Formula & Space group & Case & Theory & Remark & Result & experimental value \\
\hline
CHI3 & P63 & at 3 GPa & DFT-LDA & - & volume 22.8 Å³ per atom & - \\
TmMg3 & No. 221 & on the lattice of TmIn3 & DFT (PBEsol) & - & mean distance to the nearest neighbour 3.221 Å; mean distance from the Mg site to its 12 nearest neighbours 3.221 Å & - \\
Ba4Zr3TiO12 & No. 123 & at 2 GPa & DFT-LDA & - & computed smallest direct gap 2.004 eV & - \\
PtCoO2 & No. 166 & -3% uniaxial strain along [1-100] & DFT (PBEsol) & - & computed band gap 0.00 eV & unstrained PtCoO2 (delafossite 3R, R-3m): band gap = 0 eV (metallic, no gap) \\
Mo3Ru2Ni & No. 187 & - & DFT (PBEsol) & without LO-TO splitting & highest zone-center phonon frequency 253 cm⁻¹ & - \\
Pt5S3Se6Te & No. 156 & +1.5% biaxial strain in the (0001) plane & r2SCAN+D3(BJ) & - & lattice constant a 3.769 Å; lattice constant c 24.83 Å; density 9.096 g/cm³; mean distance to the nearest neighbour 2.502 Å; shortest distance from S to its first shell of neighbours 2.456 Å; longest distance from S to its first shell of neighbours 2.478 Å & - \\
CH7P7Se4 & No. 7 & - & r2SCAN+D3(BJ) & - & volume 18.5 Å³ per atom & - \\
BaSr2Lu2O6 & No. 139 & on the lattice of BaSr2Sc2O6 & r2SCAN+D3(BJ)-ATM & - & mean electron effective mass 1.02 electron masses & - \\
MnV2B4 & No. 71 & on the lattice of MnFe2B4 & DFT-LDA & - & density of states within about 0.2 eV of the Fermi level 0.424 states/eV per atom; spin polarisation near the Fermi level 1.66 %; largest spin moment on one atom 1.016 μB; magnetocrystalline anisotropy (positive for an easy axis) 0.006 meV/atom; magnetocrystalline anisotropy per volume (positive for an easy axis) 0.132 MJ/m³; orbital moment of the most magnetic element -0.015 μB & - \\
VPt2S6 & P-3m1 & - & rev-vdW-DF2 & - & lowest optical phonon at the zone centre (negative if imaginary) 31.72 cm⁻¹ & - \\
Sr2RhCdN & No. 123 & -2% uniaxial strain along [001] & r2SCAN meta-GGA & - & mean transverse strain 0.688 % & - \\
Cd3N2 & No. 12 & - & r2SCAN meta-GGA & - & density 7.926 g/cm³; mean distance to the nearest neighbour 2.287 Å; lattice constant a 15.22 Å; lattice constant b 3.492 Å; lattice constant c 8.817 Å; β of the conventional cell 101.6 ° & Cd3N2 (Ia-3): density = 7.67 g/cm³ \\